ordered Na$_{0.75}$Li$_{0.25}$Cl$_{0.5}$I$_{0.5}$ (space group C2)
functional: r²SCAN
static dielectric constant: 4.3

BeNa$_{2}$SiSe$_{4}$ (space group I$\bar{4}$)
functional: r2SCAN+D4
remark: doubtful: it includes the strain energy of another functional's geometry
E$_{form}$: -0.97 eV/atom

cadmium metastannate (space group Cmcm)
functional: HSE
E$_{form}$: -1.37 eV/atom

Hf2V2CN3 (space group Pmm2)
functional: r²SCAN
DOS within ~0.2 eV of E$_{F}$: 0.368 states/eV per atom
degree of spin polarisation around E$_{F}$: 47.41 %

beryllium cadmium lead selenide (Be$_{2}$CdPbSe$_{4}$) (space group I$\bar{4}$)
functional: HSE
mass density: 5.693 g/cm3
nearest-neighbor distance averaged over all atoms: 2.388 Å
cell parameter a: 6.042 Å
unit-cell parameter c: 10.44 Å
mean Pb-site bond distance (CN = 4): 2.918 Å

rubidium lithium zinc sulfide (RbLiZnS$_{2}$) (space group C2/c)
functional: GGA-PBEsol
mean atomic volume: 21.8 Å3/atom

Cs2CaCd2Se4 (space group C2/m)
functional: B1WC
computed bandgap energy: 2.44 eV

intermetallic Mo$_{2}$RuCu (space group P4mm)
functional: GGA-PBEsol
E$_{form}$: 0.22 eV/atom

AuGaSeS (space group C2)
functional: SevenNet-l3i5 (machine-learned potential)
S-wave velocity of the polycrystalline material: 1.128 km s⁻¹
Debye temperature from elastic wave velocities: 126.9 K

vanadium digermanide (space group I4/mmm)
functional: GGA-PBEsol
basal-plane ρ$_{e}$-ph at 300 K: 11.43 uOhm cm
ρ$_{c}$ (phonon-limited, 300 K): 16.46 uOhm cm
λ: 0.221
conduction-electron mean free path at 300 K: 10.50 nm

Ge$_{2}$Sn (space group I$\bar{4}$m2)
functional: HSE
computed bandgap energy: 0.00 eV

tin bismuth telluride (SnBiTe$_{3}$) (space group R$\bar{3}$)
functional: PET-OMat-S+D3(BJ) (machine-learned potential)
remark: without LO-TO splitting
highest-frequency Γ mode without LO–TO splitting: 203 cm^-1

Be$_{4}$Se$_{3}$O (space group P$\bar{4}$3m)
functional: N12-SX
computed bandgap energy: 2.56 eV

ordered Zr$_{1.5}$Ti$_{0.5}$FeAl$_{3}$ (space group R3m)
functional: r²SCAN
remark: doubtful
mean atomic volume: 16.5 Å3/atom

ordered In$_{0.25}$Al$_{0.75}$As$_{0.25}$Sb$_{0.75}$ (space group Amm2)
functional: MGGAC
harmonic mean of the directional hole effective masses: 0.264 m_e

Sc2SeS2 (space group Pm)
functional: vdW-DF2
mean atomic volume: 24.3 Å3/atom

sodium thallium indium fluoride (Na$_{2}$TlInF$_{6}$) (space group R3)
functional: SevenNet-0 (machine-learned potential)
remark: without LO-TO splitting
highest-frequency Γ mode without LO–TO splitting: 428 cm^-1

CaGeBr4 (space group C2/m)
functional: rVV10
E$_{form}$: -1.61 eV/atom

ScCuIn (space group P63/mmc)
functional: GGA-PBEsol
K$_{0}$: 90 GPa

Sr2Cd2SiGe (space group P4mm), on the lattice of Sr2Mg2SiGe
functional: GGA-PBEsol
remark: doubtful
ρ(300 K): 72.4 uOhm cm

Fr$_{2}$MnI$_{4}$Cl$_{2}$ (space group I4/mmm)
functional: PBEsol+U
total magnetic moment per atom: 0.34 Bohr magnetons per atom

monoclinic copper germanium sulfide, (001) in-plane biaxial strain of -1.5%
functional: HISS
computed bandgap energy: 2.02 eV
measured: unstrained Cu2GeS3 (Cc): band gap 1.65 eV (powder, 295 K, quantum-efficiency edge)

ordered WS$_{1.5}$Te$_{0.5}$ (space group P1)
functional: r2SCAN+rVV10
computed bandgap energy: 0.95 eV

intermetallic ZnSc$_{4}$Zr (space group P4/mmm)
functional: HSE12s
DOS within ~0.2 eV of E$_{F}$: 0.805 states/eV per atom